Computed values

In<sub>6</sub>AsO<sub>12</sub> (#148) by HSE => calculated minimum vertical gap between the valence and conduction bands 0.45 eV
Cs<sub>2</sub>KCuCl<sub>6</sub> (#225) by HSE => calculated minimum vertical gap between the valence and conduction bands 1.93 eV
Co<sub>2</sub>OF<sub>3</sub> (#63) by HSE => calculated minimum vertical gap between the valence and conduction bands 2.49 eV
Bi<sub>14</sub>O<sub>16</sub>(SO<sub>2</sub>)(SO<sub>4</sub>)<sub>4</sub> (#5) by HSE => calculated minimum vertical gap between the valence and conduction bands 2.20 eV, calculated energy gap including spin-orbit interaction 1.63 eV, calculated smallest direct gap including spin–orbit coupling (SOC) 1.74 eV
BaAgCuF<sub>6</sub> (#5) by r2SCAN+U => calculated minimum vertical gap between the valence and conduction bands 1.08 eV
TiBrCl3 (Pmn21) by HSE => calculated minimum vertical gap between the valence and conduction bands 4.13 eV, calculated energy gap including spin-orbit interaction 4.03 eV
alpha-Hg<sub>2</sub>MoO<sub>4</sub> by HSE => calculated minimum vertical gap between the valence and conduction bands 2.57 eV, calculated energy gap including spin-orbit interaction 2.46 eV, calculated smallest direct gap including spin–orbit coupling (SOC) 2.55 eV
TlGdSeS (#160) by HSE => calculated minimum vertical gap between the valence and conduction bands 2.03 eV, calculated energy gap including spin-orbit interaction 1.95 eV
Cs<sub>2</sub>SrP<sub>2</sub>O<sub>6</sub> (#166) by HSE => calculated minimum vertical gap between the valence and conduction bands 6.92 eV, calculated energy gap including spin-orbit interaction 6.37 eV
SrErIO6 (P-31c) by HSE (remark: 4f levels left out) => calculated minimum vertical gap between the valence and conduction bands 4.67 eV, calculated energy gap including spin-orbit interaction 4.54 eV, calculated smallest direct gap including spin–orbit coupling (SOC) 4.65 eV
Pb<sub>3</sub>MgNb<sub>2</sub>O<sub>9</sub> (#8) by HSE => calculated minimum vertical gap between the valence and conduction bands 3.76 eV, calculated energy gap including spin-orbit interaction 3.35 eV, calculated smallest direct gap including spin–orbit coupling (SOC) 3.64 eV [experiment: Pb3MgNb2O9 (alloy, Pm-3m): band gap 3.41 eV (spectroscopic ellipsometry)]
SbF<sub>3</sub> (#19) by HSE => calculated minimum vertical gap between the valence and conduction bands 6.06 eV, calculated energy gap including spin-orbit interaction 6.00 eV, calculated smallest direct gap including spin–orbit coupling (SOC) 6.00 eV [experiment: SbF3 (Ama2): optical gap 4.3 eV (UV-vis-NIR absorption edge)]
Ca3FeScSi3O12 (Ia-3) by r2SCAN+U => calculated minimum vertical gap between the valence and conduction bands 3.04 eV
Mg<sub>2</sub>Si<sub>2</sub>AsP<sub>3</sub> (#5) by HSE => calculated minimum vertical gap between the valence and conduction bands 1.93 eV, calculated energy gap including spin-orbit interaction 1.92 eV
TiNbO4 (P21/c) by HSE => calculated minimum vertical gap between the valence and conduction bands 1.12 eV
RbKCu<sub>2</sub>F<sub>8</sub> (#82) by HSE => calculated minimum vertical gap between the valence and conduction bands 3.91 eV, calculated energy gap including spin-orbit interaction 3.88 eV